Calculated properties

Calculations on ordered AlP0.5As0.5 in P3m1 (under biaxial strain of -4.5% in the (11-20) plane, other dimensions fixed) with PBEsol yield a m_e* of 0.33 m_0.
Calculations on Zr2PbBaO6 in P4/mmm (under uniaxial strain of +0.8% in the [001] direction) with PBEsol (remark: doubtful) yield a directional harmonic mean hole mass ⟨1/m_h*⟩⁻¹ of 1.521 m_0.
Calculations on a 2D slab of platinum ditelluride (PtTe2) with PBE (remark: without LO-TO splitting) yield an ω_max(Γ) of 176 cm⁻¹.
With PBE, we obtain for MnGa in P4/mmm (on the lattice of TiGa) a minimum optical phonon frequency ω_min at the Γ point (imaginary modes negative) of 125.3 cm⁻¹.
With PBEsol, we obtain for ordered Al0.5Ga1.5O3 in R3 ((0001) in-plane biaxial strain of +3%) a calculated E_g of 2.38 eV. Experiment gives Al0.5Ga1.5O3 (alloy, monoclinic beta, C2/m) a band gap of 5.15 eV (film, XPS energy loss onset).
With PBEsol, we obtain for TiNi2MnO6 in R3 a m_e* of 2.12 m_0.
Calculations on In4Fe2SmEr2 in P-1 with PBE yield a ΔE_f of -0.18 eV/atom.
Calculations on SrAl2B2Se7 in R32 with PBE+D3(BJ) yield an average volume per atom of 31.0 A^3/atom.
With PBE, we obtain for a sheet of SnSSe (remark: without LO-TO splitting) an ω_max(Γ) of 315 cm⁻¹.
Calculations on AlB4N5 in Cm (at 12 GPa) with HSE06@PBE yield a calculated E_g of 3.30 eV.
With PET-OMat-S (machine-learned potential), we obtain for ordered Sn0.5Ge1.5SiN4 in Pm a ΔE_f of -0.30 eV/atom.
With vdW-DF-C09, we obtain for SnTiBa2O6 in Fm-3m a ΔE_f of -3.00 eV/atom.
With PBE, we obtain for ordered Mg0.5Zn0.5O in P3m1 ((10-10) in-plane biaxial strain of -2%) a strain energy per atom of 5.610 meV per atom and a mean biaxial stress (tension positive) of -3.464 GPa.
Calculations on ordered Sn0.25Ge0.75Se0.25Te0.75 in Cm ((001) in-plane biaxial strain of +1%) with LDA (remark: doubtful) yield a m_e* of 0.23 m_0.
With PBE, we obtain for Zn2GeP2I2 in C2 a m_e* of 0.33 m_0.
With PBE, we obtain for GeMoCSn in P3m1 an average volume per atom of 18.7 A^3/atom.